Calculations on a (210) slab of Cd₂Ge₂As₃N in No. 5 with r2SCAN yield an E_surf of 0.64 J m-2.
With r2SCAN, we obtain for a (100) slab of La₄BiTe₃ in No. 139 an E_surf of 0.47 J m-2.
With r2SCAN, we obtain for Ba₂V₃O₉ in No. 4 a G-modulus of 31 GPa and an elastic modulus (E) of 77 GPa.
Calculations on a (100) slab of TlSeS in No. 5 with r2SCAN+rVV10 (remark: perhaps lowered by a distortion) yield an E_surf of 0.32 J m-2.
With r2SCAN+U, we obtain for Ce4Mn4O11 in Pm a V/N of 13.1 Å³ per atom.
Calculations on Cu2Al2Te3S in C2 with r2SCAN+rVV10 yield a ρ of 5.04 g/cm3, an energy relative to competing phases of 33 meV per atom and a cohesive energy of the solid of 3.80 eV/atom.
With PBEsol+DMFT at 600 K, we obtain for BaPbMnS₄ in No. 43 a relative spectral weight of the magnetic ions at the poorer edge of that gap of 3 %.
With optB86b-vdW, we obtain for Sn₃Te₄ in No. 166 a ρ of 6.43 g/cm3, an energy relative to competing phases of 23 meV per atom and a density of states at the Fermi level of 0.55 per eV per atom.
With r2SCAN, we obtain for La₃Ni₂In₃ in No. 12 a net spin moment of 0.00 μB/atom.
Calculations on the (10-17) surface of La5Sb4S in R-3m with r2SCAN yield a WF of 3.34 eV.
Calculations on DyPt₂Si₂ in No. 139 with r2SCAN yield a ρ of 11.88 g/cm3, an energy relative to competing phases of 72 meV per atom and a density of states at the Fermi level of 0.52 per eV per atom.
With r2SCAN+U, we obtain for normal spinel CoGa₂O₄ a ΔHf of -1.96 eV/atom.
Calculations on BaAl₂Te₄ in No. 125 with r2SCAN yield a net spin moment of 0.00 μB/atom.
With r2SCAN, we obtain for a (010) slab of ZrIr in No. 63 an E_surf of 1.80 J m-2.
With r2SCAN, we obtain for YCu4Al in Cmmm a calculated band-gap energy of 0.00 eV.
With the RPA on formation and cohesion (on r2SCAN's orbitals), we obtain for HfSn₂F₈ in No. 12 a cohesive energy E_coh from ACFDT-RPA of 4.72 eV/atom.
Calculations on a (101̄) slab of Sr₅FeMo₄O₁₅ in No. 12 with r2SCAN yield an E_surf of 1.37 J m-2.
Calculations on CaNi₂GeAs in No. 107 with r2SCAN yield an electrical resistivity at 300 K of 29.5 μΩ·cm.
Calculations on Tl2Te3 in C2/c with r2SCAN yield a V/N of 34.8 Å³ per atom. Measurements on Tl2Te3 (Cc) find a volume of 32.91 Å³/atom (diffraction).
With r2SCAN+rVV10, we obtain for Li3Sc5Se8 in R-3m a net spin moment of 0.00 μB/atom.
Calculations on BiGeTe₃ in No. 162 with r2SCAN+D4 yield a bulk modulus B0 of 22 GPa.
With r2SCAN, we obtain for Ti₂CdC MAX phase a G-modulus of 70 GPa and an elastic modulus (E) of 178 GPa.
With r2SCAN, we obtain for RhPt₅ in No. 12 a G-modulus of 84.1 GPa and an elastic modulus (E) of 227 GPa.
With PBEsol+DMFT at 600 K with a fixed double counting, we obtain for spinel CuCr₂S₄ a share of the density of states projected onto magnetic ions at the poorer gap edge in dynamical mean-field theory (0 if there is no gap or a wide band sets it) of 0.00 %.